Cs2AuH5 in I4mm by PET-OMat-S (machine-learned potential) -> V/N 24 Å^3/atom
tetragonal iron disilicide, -2% uniaxial strain along [001] by PET-OMat-S (machine-learned potential) -> V/N 12 Å^3/atom; vs experimental value: unstrained FeSi2 (P4/mmm): volume 12.88 Å³/atom (diffraction)
InGaPSb in P3m1 by r2SCAN -> V/N 27 Å^3/atom
Mg2AgGaTe4 in I-42m, +1.5% uniaxial strain along [001] by r2SCAN -> V/N 32 Å^3/atom
ZrRuCoP2 in I-4m2 by r2SCAN -> V/N 14 Å^3/atom
Nb2AuC in R-3m by PBEsol -> V/N 15 Å^3/atom
magnesium orthosilicate in Fd-3m, +1.5% uniaxial strain along [111] by LDA -> V/N 9 Å^3/atom; vs experimental value: unstrained Mg2SiO4 (Fd-3m): volume 9.36 Å³/atom (diffraction)
Mn2CoAl in F-43m by HSE06 (remark: doubtful: the run may have ended in a false, metastable or unconverged electronic or spin state) -> V/N 13 Å^3/atom